Calculated properties

Crystal  Symmetry  System  Functional  Computed minimum direct energy gap [eV]  observed
GaB4As5  Cm  -  optB88-vdW  1.071  -
ZnMgGe2O6  R3  -2.4% uniaxial strain along [11-20]  HSE06@PBE  4.982  -
ZnGaInO4  R3m  -  DFT (PBEsol)  1.178  ZnGaInO4 (R-3m): band gap = 3.27 eV (powder, optical gap)
Li2N2S3O3  C2  +2% uniaxial strain along [100], other dimensions held  r2SCAN0+D4  2.760  -
ScB2N3  Cm  -  DFT-LDA  0.900  -
TiZrSr2O6  P4/mmm  -  TPSS  2.195  -
GaIn3TeSe3  P3m1  at 0.5 GPa  HSE06@PBE  0.676  -
MoW3Se8  P-6m2  +0.5% biaxial strain in the (0001) plane  DFT (PBEsol)  1.230  -
Ta2VNbO10  Amm2  at 5 GPa  PBE0  4.201  -
HfSn2GeN4  Cm  -  HSE06@PBE  2.135  -
Sc3Si2N3O4  I-4m2  at 10 GPa  r2SCAN meta-GGA  2.699  -
rhombohedral GeSe  -  -  GW (G0W0@PBE)  0.592  GeSe (Pnma): smallest direct gap = 1.15 eV (single crystal, room-temperature absorption)
Zn4CdMgO6  P3m1  -  B3LYP  2.121  -
GaInSSe  P-6m2  -3% uniaxial strain along [0001]  GW (G0W0@PBE)  1.086  -
WO3  Pm-3m  +0.5% biaxial strain in the (001) plane  GW (G0W0@PBE)  2.172  unstrained WO3 (P21/c): smallest direct gap = 3.5 eV (direct optical gap, photoelectrochemical)
rutile SnO2  -  +1.2% shear strain between [100] and [001]  DFT (PBEsol)  0.875  unstrained SnO2 (P42/mnm): band gap = 3.5 eV (approximate)